{"compound": "Li2MnCl4 (lithium manganese chloride)", "space_group": "I-42m", "system": "+2.4% biaxial strain in the (001) plane", "method": "MACE-MPA-0 (machine-learned potential)", "strain energy per atom [meV/atom]": 1.077, "average in-plane stress (tensile positive) [GPa]": 0.267}
{"compound": "intermetallic TiCr5Ga2", "space_group": "P-4m2", "system": "+1.5% uniaxial strain along [100]", "method": "r2SCAN", "volume per atom [Å³ per atom]": 12.5}
{"compound": "MoS7TeW3", "space_group": "P3m1", "method": "rev-vdW-DF2", "ΔE_f [eV per atom]": -0.84}
{"compound": "intermetallic TiCo2Al2", "space_group": "R3m", "method": "PBEsol", "DOS near E_F (about ±0.2 eV) [states/eV per atom]": 0.952, "DOS spin polarization near E_F [%]": -21.44, "largest local magnetic moment (spin contribution) [μB]": 0.690}
{"compound": "BeCd5S4Te2", "space_group": "P3m1", "method": "r2SCAN", "shear modulus (VRH average) [GPa]": 17.75, "Hill Young's modulus E_H [GPa]": 48.09, "elastic stiffness constant C11 [GPa]": 77.98, "elastic stiffness constant C12 [GPa]": 42.58, "elastic stiffness constant C13 [GPa]": 38.93}
{"compound": "BaSrHg2P2 (barium strontium mercury phosphide)", "space_group": "P-3m1", "method": "MS2", "ΔE_f [eV per atom]": -0.58}
{"compound": "intermetallic TaNbW2", "space_group": "Pmmm", "method": "SevenNet-0 (machine-learned potential)", "remark": "without LO-TO splitting", "top zone-centre optical mode [cm-1]": 189}
{"compound": "Ca2HfFeO6 (calcium hafnium iron oxide)", "space_group": "Fm-3m", "method": "CHGNet 0.3.0 (machine-learned potential)", "remark": "without LO-TO splitting", "top zone-centre optical mode [cm-1]": 869}
{"compound": "C10H10O4Te2", "space_group": "P-1", "method": "HSE06+D3", "electron band mass [m_e]": 1.20}
{"compound": "Ta4Ga3Al", "space_group": "Pmm2", "system": "+1% uniaxial strain along [001]", "method": "HSE06", "volume per atom [Å³ per atom]": 16.3}
{"compound": "Ba2GeSe4", "space_group": "P21/m", "method": "PBEsol", "volume per atom [Å³ per atom]": 29.9, "measured": "volume = 30.72 Å³/atom (diffraction)"}
{"compound": "Hf2S4Te2V", "space_group": "P3m1", "method": "r2SCAN+D3(BJ)", "volume per atom [Å³ per atom]": 23.5}
{"compound": "MgHg3STe3", "space_group": "Amm2", "method": "HSE06", "ΔE_f [eV per atom]": -0.42}
{"compound": "Cd3PbSeTe3", "space_group": "R3m", "method": "BLYP", "calculated band gap [eV]": 0.97}
{"compound": "Si2BGe", "space_group": "C2/m", "method": "BLYP", "remark": "doubtful: a label or description may not fit the structure that was computed", "volume per atom [Å³ per atom]": 19.9}
{"compound": "C18H4F4N4Se4", "space_group": "P-1", "system": "on the lattice of C18H4F4N4S4", "method": "HSE06+D3", "mean NN distance [Å]": 1.333, "mean distance between the selenium site and the 2 closest atoms [Å]": 1.883}
{"compound": "Ni5PdSe2Te6", "space_group": "R3m", "system": "-1% biaxial strain in the (0001) plane", "method": "PBEsol", "DOS near E_F (about ±0.4 eV) [states/eV per atom]": 0.589, "strain energy per atom [meV/atom]": 1.588, "average in-plane stress (tensile positive) [GPa]": -1.117}
{"compound": "Mg3Pb3Se2Te4", "space_group": "P3m1", "method": "PBEsol", "directionally averaged hole effective mass (harmonic mean) [m_e]": 0.695}
{"compound": "intermetallic CoNiAgCu", "space_group": "Pmm2", "method": "HSE12s", "remark": "doubtful", "volume per atom [Å³ per atom]": 14.3}
{"compound": "gamma-gallium selenide", "space_group": "R3m", "system": "+1.6% uniaxial strain along [1-100]", "method": "HSE06+D3", "calculated band gap [eV]": 1.74, "measured": "unstrained GaSe (R3m): band gap = 2.0 eV"}
{"compound": "Hf3PtS4Te4", "space_group": "P2/m", "system": "+1% biaxial strain in the (100) plane", "method": "LDA", "DOS near E_F (about ±0.4 eV) [states/eV per atom]": 0.291}
{"compound": "MoAg2Co", "space_group": "Cmcm", "method": "r2SCAN", "remark": "doubtful: it includes the strain energy of another functional's geometry", "ΔE_f [eV per atom]": 0.66}
{"compound": "Mo3MnSn2C2 (molybdenum manganese tin carbide)", "space_group": "P3m1", "system": "on the lattice of Mo3MnGa2C2", "method": "PBEsol", "calculated band gap [eV]": 0.00}
{"compound": "CoPtNi2Si4 (cobalt platinum nickel silicide)", "space_group": "I4mm", "system": "+1.2% biaxial strain in the (001) plane", "method": "HSE06", "DOS near E_F (about ±0.2 eV) [states/eV per atom]": 0.194, "strain energy per atom [meV/atom]": 2.969, "average in-plane stress (tensile positive) [GPa]": 3.582}
{"compound": "intermetallic RhSn", "space_group": "Pnma", "system": "-2.4% biaxial strain in the (100) plane", "method": "r2SCAN", "volume per atom [Å³ per atom]": 18.4, "measured": "unstrained RhSn (P213): volume = 16.92 Å³/atom (diffraction)"}
{"compound": "AsBePRb4", "space_group": "P1", "method": "r2SCAN+D3(BJ)-ATM", "remark": "doubtful", "directionally averaged hole effective mass (harmonic mean) [m_e]": 1.975}
{"compound": "WMo3Se8 (tungsten molybdenum selenide)", "space_group": "P-6m2", "system": "-3% biaxial strain in the (0001) plane", "method": "evGW0@r2SCAN", "calculated band gap [eV]": 1.40}
{"compound": "SSb2Te2", "space_group": "P2/m", "system": "-2% uniaxial strain along [010]", "method": "r2SCAN+D3(BJ)", "median optical excitation energy [eV]": 1.863, "strain energy per atom [meV/atom]": 2.461, "uniaxial tensile stress (negative in compression) [GPa]": -1.324}
{"compound": "SrBi2PbO6 (strontium bismuth lead oxide)", "space_group": "R3", "system": "on the lattice of SrBi2TiO6", "method": "AM05", "remark": "doubtful", "electron band mass [m_e]": 3.12}
{"compound": "Ge7La4Ni6Pt2Si", "space_group": "I-42m", "method": "SevenNet-0 (machine-learned potential)", "elastic stiffness constant C44 [GPa]": 28.67, "Poisson's ratio (Voigt–Reuss–Hill average)": 0.387}
{"compound": "Ga3AlPAs3", "space_group": "Pmm2", "system": "+3% uniaxial strain along [100]", "method": "r2SCANh", "calculated band gap [eV]": 1.76}
{"compound": "PtSc2SnO6 (platinum scandium tin oxide)", "space_group": "R3", "method": "HSE06", "calculated band gap [eV]": 0.00}